Relaxed structures from a DFT study of Si on Se's site in Bi2Se3 (R-3m)

They can include metastable forms and reference structures, such as a clean host or a free molecule. Learned potentials proposed many of the starting structures, and made any amorphous part.

A periodic cell (Bi38Se56Si, charge +2), relaxed in r2SCAN+rVV10:
95
Lattice="-4.1447 9.5717 -9.76 -14.5063 3.5894 0 -4.1447 11.9646 9.76" pbc="T T T"
Se -4.151 9.581 -9.703
Bi -8.487 12.046 -7.884
Bi -12.532 11.958 -7.773
Bi -16.682 11.86 -7.694
Se -4.216 7.033 -6.257
Se -10.406 10.774 -6.258
Se -12.432 14.414 -6.259
Se -8.31 14.391 -6.255
Se -14.547 10.738 -6.222
Se -6.198 10.749 -6.154
Se -17.109 13.982 -5.698
Si -4.593 10.196 -4.513
Se -16.527 16.872 -3.557
Se -10.366 5.939 -3.45
Se -6.203 5.887 -3.536
Se -16.558 9.545 -3.454
Se -12.396 9.533 -3.487
Se -8.273 9.532 -3.54
Se -10.331 13.177 -3.501
Se -6.291 13.316 -3.532
Se -12.441 16.783 -3.483
Se -8.288 16.79 -3.465
Se -14.457 13.146 -3.447
Bi -5.943 8.47 -2.551
Bi -18.675 15.617 -2.34
Bi -14.469 8.309 -1.962
Bi -12.357 11.985 -1.955
Bi -10.365 15.555 -1.964
Bi -12.467 4.742 -1.874
Bi -8.371 4.753 -1.912
Bi -4.129 4.799 -1.923
Bi -10.362 8.364 -1.915
Bi -8.252 11.965 -1.866
Bi -14.503 15.575 -1.909
Bi -6.22 15.621 -1.878
Bi -16.592 19.18 -1.896
Bi -12.452 19.154 -1.923
Bi -8.308 19.164 -1.909
Bi -16.408 11.905 -1.818
Se -6.216 10.748 -0.065
Se -14.584 10.807 -0.107
Se -16.586 14.359 -0.052
Se -10.364 3.608 0.045
Se -12.45 7.186 0.021
Se -4.155 7.165 -0.003
Se -10.34 10.759 -0.038
Se -8.313 14.317 -0.047
Se -12.447 14.358 -0.039
Se -18.657 17.979 -0.005
Se -14.505 17.955 0
Se -10.38 17.963 0.031
Se -16.583 21.567 0.049
Se -2.007 3.538 0.115
Se -6.192 3.582 0.097
Se -8.361 7.138 0.101
Se -20.746 21.589 0.076
Se -12.434 21.55 0.053
Bi -6.189 13.123 1.841
Bi -14.532 6.028 1.935
Bi -10.198 6.081 1.852
Bi -16.646 9.619 1.919
Bi -4.135 9.597 1.862
Bi -8.208 9.67 1.876
Bi -10.38 13.14 1.934
Bi -14.553 13.212 1.901
Bi -8.3 16.64 1.94
Bi -16.603 16.75 1.893
Bi -12.463 16.721 1.92
Bi -10.4 20.223 1.879
Bi -18.672 20.276 1.923
Bi -14.546 20.33 1.942
Bi -6.185 6.057 1.98
Bi -12.384 9.574 2.001
Se -18.656 15.549 3.446
Se -14.501 8.412 3.469
Se -10.327 8.439 3.464
Se -6.197 8.45 3.484
Se -16.602 12.007 3.464
Se -12.458 11.98 3.477
Se -8.275 12 3.463
Se -14.537 15.548 3.476
Se -10.389 15.505 3.486
Se -6.232 15.503 3.478
Se -16.588 19.106 3.491
Se -12.449 19.1 3.479
Se -14.517 10.811 6.306
Se -10.373 10.8 6.293
Se -6.222 10.781 6.29
Se -16.586 14.352 6.307
Se -12.449 14.359 6.314
Se -8.286 14.353 6.319
Se -18.646 17.894 6.283
Bi -10.363 13.149 7.856
Bi -6.225 13.13 7.866
Bi -14.52 13.169 7.882

A periodic cell (Bi38Se56Si, charge +4), relaxed in r2SCAN+rVV10:
95
Lattice="-4.1447 9.5717 -9.76 -14.5063 3.5894 0 -4.1447 11.9646 9.76" pbc="T T T"
Bi -12.48 11.939 -7.858
Bi -16.616 11.987 -7.855
Bi -8.462 12.015 -7.932
Se -6.187 10.739 -6.373
Se -4.151 7.185 -6.286
Se -14.543 10.73 -6.286
Se -10.403 10.771 -6.3
Se -16.563 14.346 -6.306
Se -12.463 14.342 -6.268
Se -8.331 14.364 -6.277
Si -6.013 10.647 -4.033
Se -10.397 5.974 -3.519
Se -6.219 5.998 -3.476
Se -12.458 9.534 -3.523
Se -16.599 9.56 -3.518
Se -8.15 9.675 -3.543
Se -6.227 12.963 -3.537
Se -14.509 13.138 -3.511
Se -10.343 13.169 -3.498
Se -16.603 16.73 -3.469
Se -12.457 16.751 -3.52
Se -8.304 16.78 -3.506
Bi -8.341 4.775 -2.017
Bi -4.154 4.77 -1.954
Bi -14.563 8.304 -2.022
Bi -12.423 11.972 -1.989
Bi -10.393 15.546 -1.983
Bi -12.458 19.142 -1.959
Bi -16.562 19.167 -1.968
Bi -8.332 19.177 -1.992
Bi -10.522 8.315 -1.909
Bi -16.454 11.891 -1.89
Bi -14.491 15.555 -1.934
Bi -6.24 15.73 -1.875
Bi -6.25 8.301 -1.795
Bi -18.58 15.622 -1.782
Bi -8.382 12.022 -1.736
Se -12.416 7.208 -0.071
Se -8.234 7.237 -0.106
Se -14.636 10.815 -0.144
Se -18.676 17.843 -0.099
Se -20.736 21.473 -0.082
Se -14.508 3.6 -0.006
Se -10.37 3.605 -0.023
Se -6.229 3.584 0.023
Se -2.059 3.576 0.002
Se -4.165 7.167 0.008
Se -10.386 10.754 -0.038
Se -6.251 10.761 0.037
Se -16.583 14.341 0.008
Se -12.438 14.325 -0.024
Se -8.299 14.368 -0.007
Se -14.526 17.931 -0.014
Se -10.37 17.932 0.009
Se -16.602 21.518 -0.016
Se -12.448 21.539 -0.005
Bi -14.46 6.039 1.846
Bi -10.401 20.161 1.828
Bi -16.632 9.559 1.943
Bi -10.387 13.177 1.947
Bi -12.472 16.715 1.908
Bi -14.525 20.322 1.903
Bi -10.344 5.933 1.952
Bi -6.23 6.008 1.962
Bi -12.401 9.575 2.012
Bi -8.272 9.606 1.966
Bi -4.149 9.569 1.973
Bi -6.234 13.134 1.988
Bi -14.527 13.167 1.957
Bi -16.577 16.728 1.956
Bi -8.3 16.719 1.994
Bi -18.645 20.343 1.983
Se -14.495 8.379 3.467
Se -10.405 8.363 3.5
Se -6.244 8.386 3.52
Se -16.587 11.949 3.499
Se -12.446 11.96 3.508
Se -8.313 11.967 3.516
Se -18.659 15.547 3.514
Se -14.526 15.534 3.504
Se -10.384 15.544 3.501
Se -6.218 15.545 3.515
Se -16.588 19.132 3.49
Se -12.447 19.101 3.463
Se -10.364 10.77 6.234
Se -6.255 10.774 6.233
Se -16.597 14.336 6.223
Se -12.43 14.355 6.221
Se -8.306 14.354 6.248
Se -18.68 17.898 6.214
Se -14.521 10.79 6.26
Bi -10.366 13.146 7.801
Bi -14.487 13.183 7.785
Bi -6.253 13.152 7.8
Bi -16.627 16.686 7.776

A periodic cell (Bi38Se56Si, charge -1, atomic moments summing to 0.6 μB), relaxed in r2SCAN+rVV10:
95
Lattice="-4.1447 9.5717 -9.76 -14.5063 3.5894 0 -4.1447 11.9646 9.76" pbc="T T T"
Bi -16.571 11.96 -7.814
Bi -12.457 11.962 -7.826
Bi -8.295 11.958 -7.823
Se -4.155 7.187 -6.25
Se -14.508 10.771 -6.275
Se -10.371 10.761 -6.28
Se -12.419 14.355 -6.287
Se -8.294 14.36 -6.306
Se -6.203 10.742 -6.249
Se -16.629 14.329 -6.24
Si -4.145 9.564 -3.735
Se -16.573 9.523 -3.557
Se -8.33 9.578 -3.553
Se -14.478 13.17 -3.564
Se -6.253 13.176 -3.56
Se -16.55 16.765 -3.565
Se -6.228 5.933 -3.549
Se -10.361 5.968 -3.495
Se -12.43 9.556 -3.497
Se -10.371 13.153 -3.496
Se -8.28 16.745 -3.502
Se -12.431 16.75 -3.506
Bi -6.146 8.412 -2.194
Bi -16.652 11.998 -2.195
Bi -18.654 15.465 -2.195
Bi -14.521 15.541 -1.956
Bi -10.363 15.552 -1.954
Bi -12.433 4.78 -1.931
Bi -8.285 4.788 -1.93
Bi -4.139 4.788 -1.943
Bi -14.507 8.382 -1.934
Bi -10.351 8.363 -1.934
Bi -12.454 11.955 -1.946
Bi -8.284 11.956 -1.944
Bi -6.206 15.54 -1.944
Bi -16.593 19.126 -1.949
Bi -12.428 19.138 -1.948
Bi -8.286 19.135 -1.938
Se -10.369 3.574 -0.005
Se -6.202 3.572 -0.015
Se -2.084 3.574 -0.022
Se -8.339 7.14 0.023
Se -12.441 7.163 -0.009
Se -4.148 7.157 -0.031
Se -14.478 10.738 0.007
Se -10.362 10.764 -0.029
Se -6.23 10.766 -0.035
Se -16.57 14.355 -0.036
Se -12.439 14.355 -0.031
Se -8.295 14.358 -0.023
Se -14.503 17.936 -0.026
Se -10.362 17.941 -0.009
Se -18.653 17.978 0.006
Se -20.732 21.529 -0.009
Se -16.579 21.527 -0.014
Se -12.432 21.528 -0.008
Se -8.298 21.524 -0.006
Bi -4.155 9.559 1.848
Bi -14.498 5.976 1.945
Bi -10.331 6.008 1.933
Bi -6.208 5.997 1.873
Bi -16.599 9.585 1.864
Bi -12.468 9.575 1.909
Bi -8.281 9.558 1.88
Bi -14.54 13.147 1.864
Bi -10.374 13.134 1.925
Bi -6.212 13.12 1.861
Bi -16.603 16.713 1.865
Bi -12.449 16.729 1.917
Bi -8.286 16.73 1.937
Bi -18.657 20.286 1.898
Bi -14.526 20.325 1.922
Bi -10.367 20.326 1.925
Se -6.203 8.376 3.445
Se -16.598 11.964 3.441
Se -18.658 15.526 3.441
Se -14.524 15.536 3.448
Se -14.521 8.373 3.472
Se -10.342 8.376 3.474
Se -12.444 11.964 3.469
Se -8.285 11.952 3.453
Se -10.369 15.533 3.475
Se -6.226 15.527 3.468
Se -16.579 19.122 3.468
Se -12.448 19.125 3.475
Se -14.507 10.766 6.253
Se -10.365 10.754 6.259
Se -6.21 10.759 6.252
Se -16.577 14.35 6.263
Se -8.289 14.345 6.261
Se -12.434 14.353 6.271
Se -18.646 17.94 6.268
Bi -10.356 13.145 7.818
Bi -14.504 13.158 7.828
Bi -6.215 13.151 7.816

A periodic cell (Bi38Se56Si, charge +1, atomic moments summing to 0.5 μB), relaxed in r2SCAN+rVV10:
95
Lattice="-4.1447 9.5717 -9.76 -14.5063 3.5894 0 -4.1447 11.9646 9.76" pbc="T T T"
Se -4.159 9.578 -9.705
Bi -16.639 11.861 -7.755
Bi -12.479 11.97 -7.802
Bi -8.356 11.964 -7.806
Se -12.409 14.422 -6.282
Se -8.278 14.376 -6.255
Se -4.194 7.118 -6.219
Se -14.521 10.757 -6.245
Se -10.391 10.769 -6.236
Se -6.285 10.751 -6.213
Se -16.927 14.173 -5.904
Si -18.234 13.421 -4.071
Se -10.397 5.951 -3.469
Se -16.569 9.505 -3.539
Se -8.327 9.522 -3.454
Se -12.464 9.56 -3.483
Se -14.397 13.175 -3.536
Se -10.364 13.161 -3.476
Se -6.252 13.224 -3.546
Se -12.426 16.767 -3.477
Se -8.282 16.772 -3.472
Se -16.516 16.866 -3.532
Se -6.267 5.956 -3.443
Bi -16.568 12.005 -2.263
Bi -18.611 15.564 -2.246
Bi -8.359 4.702 -1.923
Bi -12.472 4.77 -1.897
Bi -4.161 4.785 -1.908
Bi -6.33 8.321 -1.915
Bi -14.518 8.368 -1.896
Bi -10.463 8.351 -1.926
Bi -12.412 11.959 -1.897
Bi -8.291 11.964 -1.913
Bi -14.493 15.575 -1.899
Bi -10.355 15.562 -1.936
Bi -6.215 15.558 -1.919
Bi -12.432 19.148 -1.924
Bi -16.582 19.189 -1.894
Bi -8.303 19.152 -1.906
Se -6.212 10.737 -0.054
Se -6.223 3.599 0.017
Se -12.428 7.161 0.035
Se -8.286 7.18 -0.002
Se -4.168 7.187 -0.029
Se -14.488 10.754 0.017
Se -10.336 10.759 -0.004
Se -8.296 14.345 -0.008
Se -16.574 14.36 -0.037
Se -12.436 14.365 -0.011
Se -14.499 17.946 0
Se -10.368 17.948 0.029
Se -18.655 17.973 0.009
Se -12.443 21.539 0.035
Se -16.584 21.566 0.045
Se -10.376 3.618 0.055
Se -2.067 3.569 0.053
Se -20.744 21.569 0.067
Bi -6.12 6.019 1.931
Bi -16.582 9.607 1.917
Bi -12.476 9.597 1.902
Bi -8.221 9.647 1.937
Bi -4.115 9.594 1.888
Bi -14.539 13.17 1.884
Bi -6.198 13.151 1.903
Bi -16.592 16.716 1.879
Bi -18.647 20.277 1.934
Bi -10.406 20.307 1.938
Bi -14.628 5.975 2.009
Bi -10.241 6.079 1.955
Bi -10.388 13.139 1.955
Bi -12.462 16.736 1.957
Bi -8.319 16.688 1.954
Bi -14.542 20.333 1.974
Se -14.531 8.409 3.493
Se -10.295 8.398 3.462
Se -6.172 8.408 3.478
Se -16.585 11.987 3.476
Se -12.451 11.968 3.485
Se -8.274 11.986 3.501
Se -18.648 15.548 3.47
Se -14.534 15.541 3.48
Se -10.384 15.527 3.515
Se -6.225 15.504 3.49
Se -16.585 19.113 3.502
Se -12.455 19.125 3.515
Se -14.512 10.8 6.299
Se -10.362 10.78 6.29
Se -6.212 10.774 6.283
Se -12.457 14.325 6.281
Se -16.589 14.355 6.297
Se -8.292 14.352 6.297
Se -18.66 17.939 6.298
Bi -6.219 13.148 7.854
Bi -14.531 13.168 7.868
Bi -10.354 13.158 7.851

A periodic cell (Bi20Se29Si, charge +2), relaxed in r2SCAN+rVV10 with forces of up to 0.16 eV/Å left:
50
Lattice="-10.3616 3.5894 0 -4.1447 -4.7858 -9.76 -6.217 -5.9823 9.76" pbc="T T T"
Bi -8.402 -2.396 -7.935
Bi -12.488 -2.466 -7.723
Se -10.339 -3.594 -6.266
Se -14.538 -3.591 -6.184
Se -6.019 -3.608 -6.109
Se -12.71 -0.179 -5.915
Si -4.242 -4.447 -4.604
Se -6.245 -1.105 -3.569
Se -8.236 -4.822 -3.472
Se -16.556 -4.847 -3.438
Se -12.391 -4.799 -3.43
Se -10.352 -1.25 -3.423
Bi -4.098 -2.448 -2.475
Bi -18.68 -6.023 -1.95
Bi -14.489 -6.003 -1.895
Bi -10.327 -6.033 -1.922
Bi -6.242 -6.03 -1.946
Bi -12.254 -2.453 -1.853
Bi -8.173 -2.383 -1.889
Bi -10.347 1.224 -1.879
Se -8.107 -7.107 -0.099
Se -10.423 -3.53 -0.093
Se -20.673 -7.173 0.025
Se -6.181 -3.587 -0.028
Se -12.406 0.033 0.019
Se -8.263 0.023 -0.011
Se -4.109 0.041 0.029
Se -16.527 -7.186 0.148
Se -12.331 -7.168 0.108
Se -14.575 -3.648 0.17
Bi -8.136 -4.715 1.933
Bi -6.176 -1.198 1.908
Bi -2.048 -1.241 1.896
Bi -14.411 -1.118 1.936
Bi -10.341 -8.329 1.991
Bi -12.386 -4.788 2.037
Bi -16.414 -4.678 1.984
Bi -10.366 -1.173 1.954
Se -10.278 -5.96 3.502
Se -14.481 -5.945 3.51
Se -6.144 -5.869 3.503
Se -8.23 -2.363 3.487
Se -12.4 -2.329 3.531
Se -4.097 -2.343 3.501
Se -8.182 -7.057 6.209
Se -14.486 -3.613 6.296
Se -10.327 -3.57 6.309
Se -6.184 -3.621 6.291
Bi -12.4 -4.783 7.868
Bi -8.284 -4.786 7.897

A periodic cell (Bi20Se29Si, charge +4), relaxed in r2SCAN+rVV10 with forces of up to 0.21 eV/Å left:
50
Lattice="-10.3616 3.5894 0 -4.1447 -4.7858 -9.76 -6.217 -5.9823 9.76" pbc="T T T"
Bi -12.424 -2.451 -7.902
Bi -8.417 -2.312 -7.844
Se -10.372 -3.584 -6.279
Se -5.982 -3.653 -6.114
Se -14.53 -3.371 -6.124
Se -12.623 -0.147 -6.101
Si -14.475 -1.208 -4.976
Se -6.199 -1.177 -3.479
Se -16.588 -4.815 -3.447
Se -12.417 -4.758 -3.427
Se -8.294 -4.81 -3.441
Se -10.373 -1.237 -3.411
Bi -18.713 -6.012 -1.996
Bi -14.515 -5.974 -1.927
Bi -10.383 -6.04 -1.948
Bi -6.312 -6.024 -1.874
Bi -12.308 -2.411 -1.863
Bi -8.203 -2.388 -1.907
Bi -4.143 -2.28 -1.875
Bi -10.378 1.224 -1.896
Se -8.153 -7.134 -0.08
Se -4.15 -0.135 -0.095
Se -10.348 -10.737 0.011
Se -6.226 -3.608 0.019
Se -10.479 -3.475 0.001
Se -8.313 -0.003 0.046
Se -16.533 -7.207 0.125
Se -12.406 -7.193 0.072
Se -14.572 -3.646 0.142
Se -12.435 0.024 0.083
Bi -10.381 -8.334 1.92
Bi -16.456 -4.686 1.915
Bi -10.376 -1.29 1.909
Bi -2.11 -1.235 1.865
Bi -12.421 -4.815 2.041
Bi -8.206 -4.789 2.028
Bi -14.469 -1.159 2.004
Bi -6.244 -1.23 1.973
Se -14.54 -6.02 3.536
Se -10.324 -5.985 3.524
Se -12.416 -2.389 3.536
Se -8.307 -2.397 3.52
Se -4.117 -2.348 3.516
Se -6.203 -5.958 3.558
Se -14.546 -3.62 6.244
Se -6.215 -3.591 6.234
Se -8.309 -7.16 6.304
Se -10.38 -3.573 6.284
Bi -12.473 -4.755 7.776
Bi -8.298 -4.762 7.816

A periodic cell (Bi20Se29Si, charge +4), relaxed in r2SCAN+rVV10:
50
Lattice="-10.3616 3.5894 0 -4.1447 -4.7858 -9.76 -6.217 -5.9823 9.76" pbc="T T T"
Bi -12.377 -2.475 -7.904
Bi -8.386 -2.296 -7.787
Se -10.348 -3.593 -6.253
Se -14.456 -3.442 -6.123
Se -12.506 -0.173 -6.088
Se -5.846 -3.739 -5.928
Si -14.292 -1.311 -4.948
Se -16.563 -4.826 -3.406
Se -12.409 -4.764 -3.436
Se -8.288 -4.829 -3.404
Se -10.352 -1.215 -3.419
Se -6.193 -1.168 -3.436
Bi -18.705 -6.016 -1.97
Bi -12.359 -2.367 -1.98
Bi -14.479 -5.979 -1.89
Bi -10.379 -6.014 -1.905
Bi -8.214 -2.402 -1.875
Bi -10.365 1.236 -1.871
Bi -6.31 -6.044 -1.817
Bi -4.128 -2.244 -1.802
Se -8.162 -7.142 -0.054
Se -6.219 -3.603 0.041
Se -10.51 -3.463 -0.014
Se -4.119 -0.111 -0.032
Se -20.678 -7.156 0.054
Se -12.37 -7.216 0.135
Se -12.421 0.044 0.107
Se -8.275 -0.015 0.057
Se -16.461 -7.216 0.182
Se -14.546 -3.637 0.163
Bi -16.421 -4.665 1.941
Bi -10.359 -1.318 1.89
Bi -2.058 -1.247 1.931
Bi -10.344 -8.382 2.036
Bi -12.391 -4.811 2.047
Bi -8.219 -4.78 2.027
Bi -14.448 -1.16 2.024
Bi -6.217 -1.238 2.008
Se -12.39 -2.383 3.549
Se -8.3 -2.405 3.532
Se -14.513 -5.988 3.566
Se -10.309 -5.986 3.56
Se -6.205 -5.934 3.562
Se -4.086 -2.362 3.552
Se -8.297 -7.153 6.341
Se -14.528 -3.615 6.265
Se -10.344 -3.572 6.319
Se -6.193 -3.583 6.272
Bi -12.456 -4.756 7.803
Bi -8.27 -4.754 7.861

A periodic cell (Bi38Se56Si, charge +4), relaxed in r2SCAN+rVV10:
95
Lattice="-4.1447 9.5717 -9.76 -14.5063 3.5894 0 -4.1447 11.9646 9.76" pbc="T T T"
Bi -16.541 11.948 -7.985
Bi -8.435 12.04 -7.884
Bi -12.458 11.97 -7.781
Se -14.541 10.735 -6.287
Se -10.381 10.792 -6.268
Se -12.477 14.413 -6.28
Se -4.121 7.421 -6.178
Se -8.302 14.394 -6.245
Se -5.962 10.664 -6.127
Se -16.696 14.288 -6.135
Si -4.118 9.57 -5.135
Se -10.343 5.997 -3.47
Se -12.445 9.593 -3.476
Se -10.35 13.207 -3.456
Se -12.452 16.794 -3.454
Se -8.321 16.793 -3.484
Se -6.223 5.992 -3.412
Se -16.569 9.576 -3.441
Se -8.303 9.601 -3.425
Se -14.494 13.177 -3.434
Se -6.226 13.22 -3.433
Se -16.584 16.826 -3.426
Bi -8.332 4.784 -1.999
Bi -6.24 15.626 -1.983
Bi -12.462 4.786 -1.937
Bi -4.114 4.814 -1.898
Bi -14.497 8.365 -1.945
Bi -10.414 8.434 -1.942
Bi -16.47 11.961 -1.869
Bi -12.395 12.016 -1.913
Bi -8.281 11.961 -1.907
Bi -14.499 15.599 -1.879
Bi -10.384 15.589 -1.939
Bi -18.618 15.712 -1.857
Bi -16.539 19.223 -1.904
Bi -12.43 19.166 -1.909
Bi -8.294 19.186 -1.944
Bi -6.304 8.337 -1.802
Se -14.649 10.861 -0.113
Se -18.668 17.833 -0.104
Se -14.489 3.616 0.011
Se -10.364 3.623 0.048
Se -12.441 7.192 0.03
Se -8.252 7.222 -0.021
Se -4.173 7.2 0.028
Se -10.369 10.783 -0.002
Se -6.234 10.784 0.015
Se -16.596 14.378 0.004
Se -12.436 14.371 0.002
Se -14.514 17.977 0.017
Se -20.734 21.576 0.041
Se -16.59 21.571 0.034
Se -6.156 3.581 0.132
Se -2.061 3.594 0.064
Se -8.288 14.452 0.084
Se -10.35 17.991 0.056
Se -12.417 21.579 0.061
Bi -14.499 6.084 1.83
Bi -10.447 20.305 1.832
Bi -10.296 6.026 1.878
Bi -14.544 13.207 1.947
Bi -10.426 13.157 1.943
Bi -8.31 16.6 1.869
Bi -12.459 16.757 1.93
Bi -14.544 20.349 1.944
Bi -6.182 6.056 2.022
Bi -16.619 9.608 1.966
Bi -12.41 9.584 1.979
Bi -4.145 9.601 1.956
Bi -8.266 9.669 1.967
Bi -6.218 13.134 1.996
Bi -16.571 16.742 1.958
Bi -18.65 20.366 1.985
Se -14.507 8.409 3.46
Se -10.382 8.395 3.461
Se -6.226 8.448 3.524
Se -16.584 12.001 3.496
Se -12.47 11.978 3.488
Se -8.311 12 3.518
Se -10.369 15.544 3.466
Se -6.22 15.538 3.479
Se -18.635 15.566 3.512
Se -14.513 15.568 3.499
Se -16.587 19.146 3.498
Se -12.43 19.156 3.461
Se -14.5 10.812 6.29
Se -10.343 10.809 6.296
Se -6.233 10.803 6.302
Se -16.575 14.374 6.293
Se -12.42 14.361 6.297
Se -8.293 14.388 6.322
Se -18.654 17.952 6.276
Bi -14.508 13.162 7.843
Bi -10.35 13.175 7.843
Bi -6.212 13.185 7.834

A periodic cell (Bi20Se29Si, charge +4), relaxed in r2SCAN+rVV10 with forces of up to 0.14 eV/Å left:
50
Lattice="-10.3616 3.5894 0 -4.1447 -4.7858 -9.76 -6.217 -5.9823 9.76" pbc="T T T"
Bi -12.486 -2.43 -7.775
Bi -8.481 -2.273 -7.781
Se -10.395 -3.59 -6.233
Se -6.144 -3.693 -6.139
Se -14.618 -3.467 -6.121
Se -12.885 -0.237 -5.794
Si -14.825 -1.329 -5.01
Se -16.56 -4.759 -3.433
Se -12.364 -4.786 -3.363
Se -8.253 -4.773 -3.439
Se -10.327 -1.225 -3.366
Se -6.194 -1.145 -3.45
Bi -5.983 -5.823 -2.29
Bi -10.296 -6.059 -1.855
Bi -18.693 -5.93 -1.878
Bi -14.484 -5.947 -1.88
Bi -8.155 -2.363 -1.861
Bi -10.361 1.262 -1.857
Bi -12.234 -2.425 -1.822
Bi -4.137 -2.219 -1.819
Se -4.149 -0.086 -0.06
Se -10.334 -10.715 0.045
Se -6.213 -3.623 0.036
Se -10.45 -3.489 0.032
Se -12.387 -7.163 0.102
Se -8.239 -7.172 0.08
Se -12.442 0.014 0.081
Se -8.332 0.049 0.11
Se -16.573 -7.195 0.175
Se -14.601 -3.625 0.151
Bi -2.161 -1.242 1.843
Bi -16.467 -4.637 1.89
Bi -10.391 -1.311 1.944
Bi -10.34 -8.298 1.952
Bi -8.203 -4.805 2.031
Bi -14.476 -1.151 2.017
Bi -6.269 -1.24 1.98
Bi -12.441 -4.809 2.068
Se -8.313 -2.388 3.546
Se -4.14 -2.349 3.525
Se -14.56 -5.984 3.574
Se -10.329 -5.953 3.555
Se -6.198 -5.943 3.579
Se -12.433 -2.383 3.569
Se -6.182 -3.574 6.292
Se -14.543 -3.546 6.306
Se -10.381 -3.545 6.325
Se -8.298 -7.112 6.351
Bi -12.489 -4.706 7.808
Bi -8.281 -4.718 7.852

A periodic cell (Bi38Se56Si, charge +4), relaxed in r2SCAN+rVV10:
95
Lattice="-4.1447 9.5717 -9.76 -14.5063 3.5894 0 -4.1447 11.9646 9.76" pbc="T T T"
Bi -16.626 11.943 -7.897
Bi -8.495 12.027 -7.93
Bi -12.498 11.967 -7.8
Se -4.272 7.296 -6.254
Se -14.572 10.728 -6.273
Se -10.406 10.777 -6.301
Se -12.449 14.395 -6.298
Se -8.301 14.351 -6.278
Se -6.173 10.629 -6.24
Se -17.084 14.071 -5.782
Si -4.523 9.362 -5.151
Se -6.216 5.978 -3.483
Se -12.404 9.551 -3.459
Se -8.287 9.58 -3.498
Se -10.326 13.161 -3.487
Se -12.452 16.758 -3.494
Se -8.318 16.781 -3.498
Se -10.356 5.984 -3.449
Se -16.567 9.573 -3.442
Se -14.455 13.139 -3.427
Se -6.216 13.227 -3.43
Se -16.568 16.832 -3.431
Bi -5.961 8.52 -2.401
Bi -14.478 8.325 -1.955
Bi -10.389 15.55 -1.979
Bi -6.24 15.634 -1.991
Bi -12.45 19.145 -1.965
Bi -8.313 19.182 -1.958
Bi -12.484 4.772 -1.923
Bi -8.344 4.816 -1.949
Bi -4.111 4.829 -1.904
Bi -10.38 8.387 -1.898
Bi -8.247 11.931 -1.91
Bi -12.349 11.99 -1.932
Bi -14.484 15.576 -1.9
Bi -16.541 19.228 -1.931
Bi -16.408 11.923 -1.824
Bi -18.599 15.761 -1.83
Se -6.218 10.731 -0.051
Se -14.598 10.823 -0.101
Se -18.653 17.86 -0.101
Se -0.005 0.014 0.013
Se -10.403 3.6 0.037
Se -12.471 7.183 0.02
Se -4.184 7.197 -0.025
Se -10.347 10.762 0
Se -12.433 14.344 -0.017
Se -16.579 14.368 -0.007
Se -8.302 14.398 0.039
Se -10.387 17.938 -0.008
Se -14.519 17.961 -0.01
Se -16.613 21.568 0.009
Se -12.471 21.559 -0.005
Se -6.205 3.573 0.092
Se -2.042 3.551 0.068
Se -8.31 7.167 0.056
Se -20.766 21.615 0.068
Bi -10.542 20.256 1.703
Bi -10.173 6.088 1.797
Bi -8.344 16.535 1.829
Bi -14.544 6.036 1.893
Bi -16.649 9.592 1.914
Bi -8.242 9.645 1.934
Bi -4.148 9.568 1.904
Bi -10.431 13.12 1.936
Bi -6.217 13.083 1.933
Bi -14.543 13.189 1.946
Bi -16.577 16.723 1.943
Bi -12.482 16.72 1.899
Bi -14.592 20.329 1.915
Bi -6.173 6.043 1.98
Bi -12.4 9.549 1.986
Bi -18.684 20.376 1.975
Se -14.533 8.394 3.441
Se -10.387 15.519 3.448
Se -6.244 15.501 3.43
Se -12.467 19.132 3.414
Se -10.351 8.404 3.459
Se -6.205 8.423 3.498
Se -16.593 11.974 3.461
Se -12.476 11.957 3.486
Se -8.294 11.985 3.488
Se -18.645 15.538 3.471
Se -14.521 15.554 3.49
Se -16.613 19.133 3.474
Se -14.516 10.814 6.282
Se -10.365 10.812 6.258
Se -6.239 10.793 6.272
Se -16.596 14.374 6.289
Se -12.46 14.403 6.301
Se -8.304 14.396 6.306
Se -18.665 17.93 6.263
Bi -14.528 13.177 7.849
Bi -10.386 13.192 7.798
Bi -6.236 13.171 7.809

A periodic cell (Bi20Se29Si, charge +3, atomic moments summing to 0.6 μB), relaxed in r2SCAN+rVV10 with forces of up to 0.11 eV/Å left:
50
Lattice="-10.3616 3.5894 0 -4.1447 -4.7858 -9.76 -6.217 -5.9823 9.76" pbc="T T T"
Bi -12.428 -2.453 -7.89
Bi -8.41 -2.361 -7.873
Se -10.383 -3.583 -6.272
Se -6.006 -3.638 -6.145
Se -14.53 -3.403 -6.145
Se -12.609 -0.113 -6.103
Si -14.494 -1.194 -5.016
Se -6.207 -1.214 -3.478
Se -16.571 -4.784 -3.441
Se -12.42 -4.76 -3.435
Se -8.272 -4.811 -3.443
Se -10.381 -1.237 -3.422
Bi -18.699 -5.993 -1.976
Bi -14.509 -5.977 -1.933
Bi -10.367 -6.008 -1.925
Bi -6.253 -5.979 -1.871
Bi -12.332 -2.402 -1.852
Bi -8.227 -2.398 -1.908
Bi -4.151 -2.431 -1.931
Bi -10.378 1.224 -1.909
Se -8.166 -7.127 -0.058
Se -4.146 -0.101 -0.056
Se -10.342 -10.746 0.005
Se -6.231 -3.595 0.04
Se -10.48 -3.492 0
Se -8.303 0.006 0.042
Se -16.537 -7.202 0.122
Se -12.411 -7.195 0.063
Se -14.575 -3.635 0.138
Se -12.439 0.021 0.067
Bi -2.117 -1.225 1.847
Bi -10.356 -8.319 1.895
Bi -16.465 -4.702 1.932
Bi -10.369 -1.254 1.946
Bi -12.435 -4.811 2.03
Bi -8.227 -4.776 2.025
Bi -14.475 -1.16 2.005
Bi -6.228 -1.212 1.965
Se -14.531 -6.005 3.523
Se -10.337 -5.994 3.525
Se -12.414 -2.379 3.54
Se -8.297 -2.379 3.529
Se -4.115 -2.344 3.517
Se -6.21 -5.942 3.557
Se -8.325 -7.192 6.309
Se -14.53 -3.611 6.261
Se -10.374 -3.579 6.288
Se -6.22 -3.59 6.273
Bi -12.457 -4.793 7.793
Bi -8.318 -4.793 7.844
